| crystal | symmetry | system | theory | remark | result | lab value |
|---|---|---|---|---|---|---|
| Bi2OS2 | P4/nmm | 2D slab, 2L | DFT (r2SCAN) | - | hole mass (harmonic mean over directions) 0.102 m_e | - |
| MoP | P3m1 | S substituting for P, 1 in 18 | DFT (PBEsol) | - | lattice constant a 3.212 Å; lattice constant c 3.170 Å; mean distance from the doped site to its 6 nearest neighbours 2.434 Å; change in volume per atom -0.017 % | - |
| ordered Sn0.5Ge0.5Se2 | I-4 | neutral Ge-site vacancy, biaxially strained by +0.8% in the (001) plane, supercell of 30 atoms, pure-element chemical potentials | PBE+D3 | - | defect formation energy 2.1 eV | - |
| CuAl (11-20) surface | P-6m2 | slab thickness = 6.9 Å | DFT (r2SCAN) | - | density of states within about 0.2 eV of the Fermi level 0.323 states/eV per atom | - |
| Cd3SeTe2 (0 1 0) surface | Imm2 | slab thickness = 6.7 Å | DFT (r2SCAN) | - | mean distance to the nearest neighbour 2.701 Å; distance between the film's outermost nuclei 4.911 Å; shortest distance between two atoms 2.637 Å | - |
| Sn2Ge6Se7S | Cm | - | DFT-LDA | doubtful: it includes the strain energy of another functional's geometry | energy of mixing from SnGe3Se4 and SnGe3S4 in the Pm structure 2.853 meV/atom | - |
| Ge2Si | Imma | (100) surface, 7.9 Å film, hydrogen-capped | DFT (r2SCAN) | - | electron affinity 3.2 eV | - |
| SnTi3 | Pm-3m | - | DFT (PBEsol) | - | lattice constant a 4.112 Å | - |
| NiP | Pbca | (010) surface, 10.3 Å film | DFT (PBEsol) | - | theoretical band gap 0.0 eV | - |
| CoMnTi2 (1 1 0) surface | P4/mmm | slab thickness = 8.3 Å | DFT (PBEsol) | doubtful | work function 4.5 eV | - |
| CsCl-type RuSc | - | - | RPBE | doubtful | density of states within about 0.4 eV of the Fermi level 0.901 states/eV per atom | - |
| Ru3NiSi8 | Pm-3m | - | PET-OMat-S (machine-learned potential) | - | shear modulus (Hill average) 50.45 GPa; Young's modulus (Hill average) 137.0 GPa; highest zone-centre vibration of the computed cell 364.2 cm⁻¹; Poisson's ratio (Hill average) 0.358; longitudinal speed of sound in a polycrystal 6.450 km/s; transverse speed of sound in a polycrystal 3.035 km/s | - |
| arsenopyrite (FeAsS) | - | - | DFT-LDA | - | shortest distance between two atoms 2.151 Å | - |
| ordered Ga0.5Al0.5N (11-20) surface | R3m | slab thickness = 4.7 Å | hybrid DFT (HSE06) | - | electron affinity 3.4 eV | - |
| B2 KCl (1 1 0) surface | - | slab thickness = 10.8 Å | HSE06@PBE | - | ionization energy 6.6 eV | KCl (Fm-3m): ionisation energy = 8.6 eV (slow-electron absorption) |
| RuGe | Pm-3m | (110) surface, 4.2 Å film | hybrid DFT (HSE06) | doubtful: the k-mesh, or the interpolation on it, may be too coarse | work function 4.9 eV | - |
| Cr5P4I4 | P3m1 | Te substituting for I (3-fold site), 1/8 substitution | MACE-MPA-0 (machine-learned potential) | - | substitution energy 0.3 eV | - |
| GaAlPAs (0 1 0) surface | Pmc21 | slab thickness = 6.8 Å | DFT (PBEsol) | - | mean distance to the nearest neighbour 2.373 Å; distance between the film's outermost nuclei 5.028 Å; shortest distance between two atoms 2.352 Å | - |
| Ga2TeSe | P3m1 | - | PBEsol+D3(BJ) | - | energy of formation -0.4 eV/atom | - |
| γ-TeO2 (0 1 0) surface | - | slab thickness = 5.1 Å | MACE-MPA-0 (machine-learned potential) | - | surface energy 0.3 J/m2 | - |
| TaB | - | (110)-cut slab, thickness ≈ 11 Å, Nb substituted for the outermost Ta | DFT (PBEsol) | - | density of states within about 0.2 eV of the Fermi level 0.496 states/eV per atom | - |
| Fe2Se3O9 | P63/m | neutral O self-interstitial, 28-atom host supercell | DFT (r2SCAN) | not the ground state | largest shift of a host atom 0.156 Å | - |
| Cd2Cl3Br | P3m1 | O substituting for Br, 1 in 4 | MACE-MPA-0 (machine-learned potential) | doubtful: it includes the strain energy of another functional's geometry | substitution energy 1.1 eV | - |
| AlScGaInO6 | Cm | - | revPBE | - | energy of mixing from InGaAl2O6 and InGaSc2O6 in the Cm structure -39.68 meV/atom | - |